Calculated properties

Task: estimate the GGA-PBEsol result for IrPtGeSi [Pmn21, #31].
Answer: volume 15.1 Å³/atom

Q: What does r²SCAN give for the indium aluminum antimonide In2AlSb3 [Cm, #8]?
A: The volume is 26.2 Å³/atom.

Task: estimate the r²SCAN result for intermetallic La2Pd3NiAl2 [P3m1, #156].
Answer: volume 20.3 Å³/atom

Task: estimate the rVV10 result for Ca3Tl3SeS2Cl3 [Cm, #8] (+1% axial strain in the [100] direction).
Answer: volume 28.7 Å³/atom

Task: estimate the PET-OMat-S (machine-learned potential) result for intermetallic FeRh3Al2 [P4/mmm, #123].
Answer: volume 13.5 Å³/atom

Task: estimate the GGA-PBEsol result for Zr3MoCN3 [Amm2].
Answer: volume 11.5 Å³/atom

Task: estimate the PET-MAD-S 1.6 (machine-learned potential) result for TlSe-type In0.5Ga0.5Te (ε_biax = +2% in the (110) plane).
Answer: volume 31.6 Å³/atom

Q: What does r²SCAN give for Hg5SSeTe3 [R3m] (+2% uniaxial strain along [0001])?
A: The volume is 32.6 Å³/atom.

Task: estimate the HISS result for the titanium silicide Ti5Si [Cmmm, #65].
Answer: volume 16.0 Å³/atom

Q: What does SevenNet-l3i5 (machine-learned potential) give for ordered AuIn0.5Al0.5SSe [C2, #5] (ε_biax = -2% in the (010) plane)?
A: The volume is 25.2 Å³/atom.

Q: What does r²SCAN give for intermetallic Ba2AgAu4Bi3 [P-4m2, #115]?
A: The volume is 27.9 Å³/atom.

Task: estimate the r²SCAN+rVV10 result for intermetallic Ir3InAl2 [P4/mmm, #123].
Answer: volume 14.4 Å³/atom

Q: What does DFT-LDA give for Ga2AlBAs4 [P-42m, #111]?
A: The volume is 19.6 Å³/atom.

Task: estimate the WC result for the sodium silver thallium chloride NaAg2TlCl6 [R3, #146].
Answer: volume 24.8 Å³/atom

Task: estimate the rev-vdW-DF2 result for HgTe [F-43m] (+1% uniaxial strain along [111]).
Answer: volume 37.2 Å³/atom
Experiment gives unstrained HgTe (F-43m) a volume of 33.70 Å³/atom (diffraction).

Task: estimate the r²SCAN+rVV10 result for LuScTe2BrCl [Pmm2, #25] (ε_biax = -1.5% in the (001) plane).
Answer: volume 30.4 Å³/atom